Calculated properties

With PET-OMAD-S (machine-learned potential), we obtain for alpha-molybdenum diboride ((0001) plane strained biaxially by -3%) an average volume per atom of 8.4 Å^3/atom. In the lab, unstrained MoB2 (P6/mmm) shows a volume of 8.14 Å³/atom (diffraction).
With LDA, we obtain for CsInO2 [P63/mmc] an average volume per atom of 16.1 Å^3/atom.
With PET-OMat-S+D3(BJ) (machine-learned potential), we obtain for HgCdTe2 [#160] an average volume per atom of 35.0 Å^3/atom.
Calculations on Zr2VW3 [#65] with PBEsol yield an average volume per atom of 16.7 Å^3/atom.
With PET-OMat-S+D3(BJ) (machine-learned potential), we obtain for H4MgZnO4 [#12] (uniaxial [010] strain of -0.75%) an average volume per atom of 8.0 Å^3/atom.
Calculations on hafnium titanate [#4] with PET-OMat-S+D3(BJ) (machine-learned potential) yield an average volume per atom of 10.6 Å^3/atom.
Calculations on SbTaC2 [P63mc] with PET-OMat-S (machine-learned potential) yield an average volume per atom of 20.8 Å^3/atom.
Calculations on zirconium titanate [#115] (under 10 GPa pressure) with PET-OMAD-S+D3(BJ) (machine-learned potential) yield an average volume per atom of 9.7 Å^3/atom.
Calculations on Heusler Ni2MnGe [Fm-3m] (at 3 GPa) with PBEsol yield an average volume per atom of 11.5 Å^3/atom.
Calculations on RbCuTiN2 [#115] (uniaxial [100] strain of +1.5%) with PET-MAD-S 1.6 (machine-learned potential) yield an average volume per atom of 16.9 Å^3/atom.
With PBE, we obtain for Ge3Si3N8 [Pm] an average volume per atom of 11.6 Å^3/atom.
Calculations on Cd2SSe [#156] with PBEsol yield an average volume per atom of 26.3 Å^3/atom.
With PBE+D3(BJ), we obtain for AuBiO2 [P4mm] an average volume per atom of 15.5 Å^3/atom.
With PBE, we obtain for W2MoTaN4 [P3m1] (-1.2% uniaxial strain along [1-100]) an average volume per atom of 10.2 Å^3/atom.
With AM05, we obtain for KLaNBr [#160] ((11-20) plane strained biaxially by -0.8%) an average volume per atom of 25.1 Å^3/atom.
With optB88-vdW, we obtain for 3R-tungsten disulfide an average volume per atom of 18.3 Å^3/atom. Experimentally, it has a volume of 17.74 Å³/atom (diffraction).
Calculations on SnSiGe2 [P3m1] (-2% biaxial strain in the (0001) plane) with LDA yield an average volume per atom of 23.0 Å^3/atom.
Calculations on Fe2Ga [#65] with PET-OMat-S (machine-learned potential) yield an average volume per atom of 12.7 Å^3/atom.
With PET-OMat-S+D3(BJ) (machine-learned potential), we obtain for ZrSn3S8 [#166] ((0001) plane strained biaxially by +1.5%) an average volume per atom of 23.5 Å^3/atom.
With rev-vdW-DF2, we obtain for Sn2Zn2SSe3 [#6] (under 2 GPa pressure) an average volume per atom of 23.8 Å^3/atom.
Calculations on AlSb [F-43m] with PBE+D3 yield an average volume per atom of 29.8 Å^3/atom. In experiments on it, the volume is 28.86 Å³/atom (diffraction).
With PBEsol, we obtain for WCrSi4 [#65] an average volume per atom of 12.6 Å^3/atom.
With PBE+U, we obtain for KNi2ZnF7 [#74] an average volume per atom of 12.9 Å^3/atom.
Calculations on NiCu3 [Pmmm] with MEAM (force field) yield an average volume per atom of 11.6 Å^3/atom.